With SevenNet-l3i5 (machine-learned potential), we obtain for orthorhombic SrPbGeO₄ (space group P2₁2₁2₁) a formation energy from the elements of -1.99 eV per atom. Calculations on L12 TiPd₃ (space group Pm3̄m) with MACE-MPA-0 (machine-learned potential) yield a formation energy from the elements of -0.64 eV per atom. Measurements on TiPd3 (P63/mmc) find a formation enthalpy of -260 kJ/mol.